Computed values

Task: estimate the DFT-LDA result for C5GeSi4 (space group R3m).
Answer: volume per atom 11.2 Å3/atom

Task: estimate the PBE+U result for Ba3CaCo2O6 (space group Cm).
Answer: volume per atom 16.6 Å3/atom

When AgZn (Pm-3m) is measured, the volume is 15.72 Å³/atom (diffraction).
Task: estimate the DFT (PBEsol) result for B2 AgZn.
Answer: volume per atom 15.0 Å3/atom

Task: estimate the PET-MAD-S 1.6 (machine-learned potential) result for Si2TaTi (space group Pm) (at 7.5 GPa) (remark: doubtful: the cells may differ in a second way, such as a distortion that only some of them made, so their differences needn't come from the stated change).
Answer: volume per atom 14.4 Å3/atom